Computed values

Compound	Symmetry	Case	Functional	Remark	Result	lab value
tetragonal Ni2 Rh1 Sc3	P4/mmm	-	DFT-HSE06	-	formation energy from the elements -0.75 eV/atom	-
hexagonal Cu4 Si2 Ti3	P-62m	-	DFT-PBEsol	-	min. optical phonon freq. at Γ (imag. as negative) 135.0 cm⁻¹	-
Pb5SnS5Se	P3m1	+1.2% biaxial strain in the (0001) plane	DFT-PBEsol	-	strain energy 1.825 meV per atom; average in-plane stress (tensile positive) 0.936 GPa	-
trigonal Cd2 Mg1 O3	P-3m1	under biaxial strain of +1.5% in the (0001) plane	DFT-r2SCAN	-	cell volume per atom 12.1 A^3/atom	-
orthorhombic Ag1 Cu1 O2	Pmna	-	HSEsol+SOC	doubtful: it includes the strain energy of another functional's geometry	energy relative to the Pmmm phase 36.86 meV per atom	-
trigonal ordered AlP<sub>0.5</sub>Sb<sub>0.5</sub>	P3m1	pressure: 1 GPa	DFT-r2SCAN	-	volumetric strain -1.409 %	-
cubic Mo4 Nb1 Zr1	F-43m	-	PBEsol+SOC	-	N(E) within ~0.2 eV of E<sub>F</sub> 0.740 states/eV per atom	-
monoclinic Ca1 Ge1 O5 Zr1	C2/c	under biaxial strain of -0.8% in the (001) plane	DFT-r2SCAN	-	min. optical phonon freq. at Γ (imag. as negative) -43.57 cm⁻¹; mean clamped-ion dielectric constant 3.626; long-wavelength index of refraction (isotropic average) 1.904	-
triclinic ordered RuAl<sub>0.75</sub>In<sub>2.25</sub>	P1	under biaxial strain of +2.4% in the (001) plane	DFT-r2SCAN	-	min. optical phonon freq. at Γ (imag. as negative) 47.83 cm⁻¹	-
orthorhombic Bi2 O1 S2	Ibam	[100]–[001] shear strain: +4.5%	DFT-r2SCAN	without LO-TO splitting	maximum zone-center phonon frequency (no LO-TO splitting) 448 cm⁻¹	-
orthorhombic In2 La1 O6 Y1	Pmn2<sub>1</sub>	-	DFT-HSE06	-	cell volume per atom 13.4 A^3/atom	-
NbNi2	I4/mmm	-	BLYP	-	cell volume per atom 13.8 A^3/atom	-
cubic Au1 In1 Zr1	F-43m	-	evGW0@r²SCAN	-	calculated bandgap 0.67 eV	-
tetragonal C1 Hg1 Ni1 Rh2	P4/mmm	-	DFT (LDA)	without LO-TO splitting	maximum zone-center phonon frequency (no LO-TO splitting) 503 cm⁻¹	-
triclinic Bi3 Ir4 P4 Sb1	P1	-	PET-OMat-S (machine-learned potential)	-	Hill-averaged shear modulus G<sub>H</sub> 75.53 GPa; VRH Young's modulus 190.6 GPa; highest phonon frequency at q = 0 for the cell used in the calculation 456.4 cm⁻¹; mixing enthalpy with respect to P21/c IrSbP and P21/c IrBiP 7.202 meV per atom; Poisson's ratio ν<sub>H</sub> in the Hill approximation 0.262; isotropic aggregate V<sub>P</sub> 4.535 km s⁻¹	-
MgCd2ZnO4	R3m	-	MACE-MPA-0 (machine-learned potential)	-	min. optical phonon freq. at Γ (imag. as negative) 33.65 cm⁻¹	-
rhombohedral Br6 Cd1 K2 Sn1	R3	-	DFT-HSE06	-	calculated bandgap 2.47 eV	-
tetragonal Al1 Ca2 La1 N1	P4/mmm	-	PET-MAD-S 1.6 (machine-learned potential)	-	min. optical phonon freq. at Γ (imag. as negative) 60.78 cm⁻¹	-
ScSb	P63/mmc	at 1 GPa	HSEsol	-	cell volume per atom 24.8 A^3/atom	ScSb (Fm-3m) at ambient pressure: volume 25.05 Å³/atom (diffraction)
orthorhombic hafnium digermanide (HfGe<sub>2</sub>)	Cmcm	-	HSEsol+SOC	-	calculated bandgap 0.00 eV	band gap 0 eV (a metal, no gap)
monoclinic aluminum telluride (Al<sub>2</sub>Te<sub>3</sub>)	Cc	-	DFT-r2SCAN	without LO-TO splitting	maximum zone-center phonon frequency (no LO-TO splitting) 358 cm⁻¹	-
orthorhombic Mg1 S3 Zn2	Imm2	at the lattice parameters of MgZn<sub>2</sub>Se<sub>3</sub>	DFT-r2SCAN	-	average nearest-neighbor distance 2.462 Å; S-site bond length averaged over the 4 nearest neighbours 2.495 Å	-
orthorhombic molybdenum monocarbide (MoC)	Cmcm	pressure: 4 GPa	LDA (VWN)	-	N(E) within ~0.2 eV of E<sub>F</sub> 0.495 states/eV per atom; mean Fermi velocity ⟨v<sub>F</sub>⟩ 5.852 10⁵ m/s	-
monoclinic Pd2 Sc1 Zn2	C2/m	-	WC	-	calculated bandgap 0.00 eV	-
tetragonal Mo1 Ni1	P4/mmm	-	r²SCAN+rVV10	-	formation energy from the elements 0.06 eV/atom	-
w-boron nitride	P6<sub>3</sub>mc	uniaxial ε_[11-20] = -4.5%, ε<sub>⊥</sub> = 0	GW (G₀W₀@PBEsol)	-	calculated bandgap 6.29 eV	unstrained BN (phase not stated): band gap 6.4 eV (300 K, indirect)
monoclinic ordered ZrTe<sub>0.75</sub>Se<sub>0.25</sub>	C2	-	DFT-PBEsol	-	bulk modulus B 112 GPa	-
hexagonal Bi1 F6 Hg1 K1	P-6	-	SevenNet-l3i5 (machine-learned potential)	-	bulk modulus B 64 GPa	-
cubic B1 Cu6 Y2	Fm-3m	-	optB86b-vdW	-	calculated bandgap 0.00 eV	-
AlZn3	R-3m	-	DFT-PBEsol	-	cell volume per atom 14.8 A^3/atom	-
monoclinic Bi1 Cl1 S2 Sr1	C2/m	-	DFT-PBEsol	-	shear sound speed (polycrystalline) 1.557 km s⁻¹; Debye characteristic temperature from elastic data 170.6 K	-
cubic Au1 Ga1 Li1 Y1	F-43m	-	DFT (LDA)	-	formation energy from the elements -0.72 eV/atom	-